* Bi7Ta3O18 in P1, Ge on Bi's site: the study of a defect in HSE06 (with r2SCAN's lattice and size correction) donor ionisation energy E$_{C}$ − E$_{D}$ calculated with HSE06 1.19 eV, defect acceptor ionization energy E$_{A}$ − E$_{V}$ calculated with HSE06 2.50 eV, deepest defect energy level above the VBM or below the CBM, whichever is closer (DFT-HSE06) 1.19 eV
* Al$_{4}$LaSc(11$\bar{2}$6) slab in R$\bar{3}$m, No. 166: r2SCAN+rVV10 E$_{surf}$ 1.39 J/m2
* In2Al4O9 in P-3c1: DFT (r2SCAN) G 109 GPa, Young's modulus 282 GPa
* HgNa$_{2}$SiTe$_{4}$ in C2, No. 5, treated as non-magnetic: r2SCAN+rVV10 calculated E$_{g}$ 1.60 eV
* ReTe2 in P-1, (001) surface: r2SCAN+rVV10 EA (semi-local DFT) 3.97 eV, ionization potential (semilocal DFT) 4.06 eV
* ScCo2Si2 in I4/mmm, (001) surface: the study of adsorption in the RPA (on RPBE's orbitals and structures) RPA energy of atop CO relative to its most stable non-atop site 0.30 eV
* luzonite-type InGa3P4 in P-43m: DFT (r2SCAN) mean atomic volume 21.6 Å³/atom
* B$_{3}$Co$_{10}$Mn in Fm$\bar{3}$m, No. 225: DFT (r2SCAN) mean atomic volume 10.0 Å³/atom
* Se$_{4}$Tl$_{3}$V in I$\bar{4}$3m, No. 217: DFT (r2SCAN) DOS effective mass of electrons m$_{de}$ 6.30 m_e, valence-band DOS effective mass 6.85 m_e, smallest splitting between the lowest and next conduction bands near the conduction band minimum 0.00 eV, minimum directional electron effective mass 2.14 m_e, largest principal value of the conduction-band effective mass tensor 2.14 m_e, absolute CBM offset between spin channels 0.00 eV
* Ba2TiO4 in P21/c: r2SCAN+rVV10 magnetic moment 0.00 Bohr magnetons per atom
* SrO (strontia) in Pm$\bar{3}$m, No. 221: DFT (r2SCAN) mean atomic volume 14.9 Å³/atom; vs lab value: SrO (Fm-3m): volume 17.18 Å³/atom (diffraction)
* Gd$_{2}$Ni$_{2}$Zn in P4/mbm, No. 127: DFT (r2SCAN) bulk modulus B 80 GPa